Computed values

crystal, symmetry, case, experiment, method, remark, result
V4N2AsSb, P-6m2, on the lattice of Ti4N2AsSb, -, PBEsol+DMFT, -, max. long-lived d moment (PM state) 0.534 Bohr magnetons; instantaneous d-shell moment (maximum over sites) 1.909 Bohr magnetons; quasiparticle mass enhancement 1.498
Li2NaZnF6, #225, -, -, rMS-RPBEl, "doubtful: the average over energy may be far from the value at the Fermi level itself, and can even change the other way", DOS within ~0.2 eV of E_F 0.852 states/eV per atom
Sn4Ge3Pb2Si, #160, -, -, rev-vdW-DF2, -, ΔE_f 0.20 eV per atom
Ta2WSiC4, #156, -, -, PBEsol, -, V/N 12.7 Å^3/atom
Mn2Fe2PdCo, #10, -, -, vdW-DF-cx, -, magnetic moment per atom 2.33 μB per atom
Sc2In3Ga3N8, #156, -, -, PBEsol, doubtful, ε_∞ (isotropic average) 7.460; mean long-wavelength refractive index 2.731
MgZnO2, #129, -, "MgZnO2 (alloy, P63mc): band gap 4.5 eV (film)", GLLB-SC, -, computed energy gap 3.93 eV
TiNbGaAl, #47, "(100)-plane biaxial strain: +2%, cell clamped out of plane", -, optB86b-vdW, -, DOS within ~0.2 eV of E_F 0.570 states/eV per atom; average band velocity magnitude at E_F 4.725 10⁵ m/s; elastic strain energy 10.82 meV/atom; average in-plane stress (tensile positive) 5.333 GPa
Hg6S5Se, #12, -, -, SevenNet-l3i5 (machine-learned potential), -, V/N 22.2 Å^3/atom
BaIrGe3, #107, -, -, PBEsol, -, electrical resistivity at 300 K 24.7 uOhm cm
Al4TiO8, #12, -, -, PBEsol, doubtful, electron band mass 1.89 m₀
MgPb5SSe5, P2/m, +4.5% biaxial strain in the (001) plane, -, HSE06, -, "computed direct gap E_g,dir 0.885 eV; elastic strain energy 23.88 meV/atom; average in-plane stress (tensile positive) 2.931 GPa"
Ta2Nb3HfC6, P3m1, -, -, MACE-MPA-0 (machine-learned potential), -, B_0 340 GPa
ScInN2, #59, -2% axial strain in the [001] direction, -, PBEsol, -, V/N 11.8 Å^3/atom
YSbO2F2, P-4m2, -, -, DD-r²SCANH, -, computed energy gap 2.51 eV
RbCdCl3, P63/mmc, +0.75% biaxial strain in the (10-10) plane, -, HSE06, without LO-TO splitting, maximum zone-center phonon frequency (no LO-TO splitting) 250 cm-1
Ti2Ta4N3, #8, -, -, PBEsol, -, ΔE_f -1.22 eV per atom
wurtzite MgSe, #186, "(0001) biaxial strain, ε = -1%", -, PET-MAD-S 1.6 (machine-learned potential), -, elastic strain energy 1.228 meV/atom; average in-plane stress (tensile positive) -0.767 GPa
Ca3Ag2Ga, #65, -, -, PBEsol, -, ΔE_f -0.35 eV per atom
InGa2P3, #156, -, -, r2SCAN, -, length of lattice vector a 3.957 Å; lattice parameter c 9.741 Å; crystal density 4.364 g/cm^3; mean distance to the closest neighbouring atom 2.386 Å; shortest Ga–neighbor distance in the first coordination shell 2.349 Å; maximum first-shell bond length around gallium 2.406 Å
Ti6NbAlC4, #187, -, -, PET-MAD-S 1.6 (machine-learned potential), -, isotropic shear modulus μ (Hill approximation) 50.71 GPa; E_Hill 137.8 GPa; elastic constant C11 249.6 GPa; elastic constant C12 167.1 GPa; elastic constant C13 84.32 GPa; elastic constant C33 298.5 GPa
ScFeO3, #167, -, -, vdW-DF-cx, doubtful, ΔE_f -2.60 eV per atom
KLi2Sb, R3m, -, -, LDA, -, harmonic mean of the directional hole effective masses 0.398 m₀
GaAl2PAs2, I-4m2, -, -, PBEsol, -, harmonic mean of the directional hole effective masses 0.228 m₀; isotropic shear modulus μ (Hill approximation) 42.75 GPa; E_Hill 108.0 GPa; elastic constant C11 142.3 GPa; elastic constant C12 30.67 GPa